{"formula": "PdTe5 (palladium telluride)", "sg": "No. 164", "xc": "r²SCAN", "imaginary part of the interband dielectric function averaged over 800–2500 nm": 84.8, "mean absorption cross section per unit volume of a small sphere in water at wavelengths from 700 to 1350 nm [μm² per μm³]": 2.0, "mean absorption cross section per unit volume of a small sphere in water at wavelengths from 400 to 700 nm [μm² per μm³]": 11.1}
{"formula": "PbSb2Te4", "sg": "No. 166", "xc": "vdW-DF3-opt2", "atomic volume [Å^3/atom]": 33}
{"formula": "tetragonal TlSe", "sg": "I4/mcm", "case": "(110) surface", "xc": "r²SCAN", "surface formation energy [J/m^2]": 0.2}
{"formula": "MgBeSn2P4 (magnesium beryllium tin phosphide)", "sg": "No. 82", "xc": "HSE", "theoretical direct band gap [eV]": 1.94, "theoretical Eg^SOC [eV]": 1.84}
{"formula": "Mg5FeRh6 intermetallic", "sg": "No. 71", "xc": "r²SCAN", "formation energy from the elements [eV atom⁻¹]": -0.4}
{"formula": "NiTi4S8 (nickel titanium sulfide)", "sg": "No. 12", "xc": "time-dependent r2SCAN", "energy loss at the strongest EEL peak by time-dependent density functional theory [eV]": 22.2}
{"formula": "C15 TaV2", "sg": "Fd-3m", "xc": "r²SCAN", "magnetization M [μB/atom]": 0.0}
{"formula": "CaAl2Si2 (calcium aluminum silicide)", "sg": "No. 164", "xc": "r²SCAN", "root-mean-square Fermi speed ⟨v_F²⟩^(1/2) [10⁵ m/s]": 4.02, "Drude plasma frequency for E ∥ a [eV]": 1.52, "plasma frequency ωp along b [eV]": 1.52, "intraband plasma frequency for c-axis polarisation [eV]": 0.90}
{"formula": "Ti2VO6 (titanium vanadium oxide)", "sg": "No. 136", "xc": "r2SCAN+U", "atomic volume [Å^3/atom]": 10}
{"formula": "ZnRaOSe", "sg": "No. 63", "xc": "HSE", "magnetization M [μB/atom]": 0.0}
{"formula": "Ba2Ag2HfSe5 (barium silver hafnium selenide)", "sg": "No. 12", "xc": "r2SCAN+rVV10", "atomic volume [Å^3/atom]": 26}
{"formula": "tetragonal TiZn2O4", "xc": "DD-r2SCANH with spin-orbit coupling", "theoretical energy gap [eV]": 4.8, "observed": "TiZn2O4 (cubic inverse spinel, Fd-3m): optical gap 3.44 eV (direct Tauc plot, phase assigned within multiphase powder, diffuse reflectance Tauc plot)"}
{"formula": "HgAsP", "sg": "No. 156", "xc": "optB86b-vdW", "min. optical phonon freq. (Γ point) [1/cm]": 15, "highest zone-centre vibrational wavenumber excluding the longitudinal-optical (LO) shift [1/cm]": 413}
{"formula": "Hg3As2O8", "sg": "No. 166", "xc": "r²SCAN", "density [g/cc]": 8.82, "formation energy ΔEcp relative to the most competing phases [meV per atom]": 112, "atomisation energy per atom [eV atom⁻¹]": 3.13}
{"formula": "kawazulite (Bi2Te2Se)", "xc": "r2SCAN+rVV10", "magnetization M [μB/atom]": 0.0}
{"formula": "LiSc3Rh4 intermetallic", "sg": "No. 166", "xc": "linear response in r2SCAN", "EPC constant λ": 0.13}
{"formula": "PrAlGe (praseodymium aluminum germanide)", "sg": "No. 109", "xc": "r²SCAN", "B0 [GPa]": 81, "observed": "bulk modulus 81.4 GPa (synchrotron powder XRD in a diamond anvil cell)"}
{"formula": "Sr3In2P4 (strontium indium phosphide)", "sg": "No. 15", "xc": "r²SCAN", "atomic volume [Å^3/atom]": 27}
{"formula": "ThMg intermetallic", "sg": "No. 129", "xc": "r²SCAN", "magnetization M [μB/atom]": 0.0}
{"formula": "NiCoS4 (nickel cobalt sulfide)", "sg": "No. 14", "xc": "time-dependent r2SCAN", "energy loss at the strongest EEL peak by time-dependent density functional theory [eV]": 23.3}
{"formula": "MnNi2", "sg": "I41/amd", "xc": "r²SCAN", "density [g/cc]": 8.29, "formation energy ΔEcp relative to the most competing phases [meV per atom]": 40, "atomisation energy per atom [eV atom⁻¹]": 4.37, "electronic DOS g(EF) [per eV per atom]": 0.51}
{"formula": "La5Sb4Te", "sg": "No. 71", "xc": "G0W0@r2SCAN", "G0W0 electron lifetime at 2 eV [fs]": 9.5, "mean free path for inelastic scattering of 2 eV electrons at the G0W0 level [nm]": 0.4, "mean free path for inelastic scattering of 5 eV electrons at the G0W0 level [nm]": 0.6, "quasihole lifetime at 2 eV from one-shot GW [fs]": 10.0, "inelastic mean free path (IMFP) of 2 eV holes from G₀W₀ [nm]": 2.2}
{"formula": "Ba2Al3Si (barium aluminum silicide)", "sg": "No. 25", "xc": "phonons alone in r2SCAN, at 300 K", "r2SCAN electron mean free path at room temperature, including any spin-orbit correction [nm]": 3.5, "phonon-limited electrical resistivity at room temperature (r2SCAN, including any spin-orbit correction) [uOhm cm]": 88.91}
{"formula": "Ag2TcCl6 (silver technetium chloride)", "sg": "No. 148", "xc": "HSE", "theoretical energy gap [eV]": 2.6}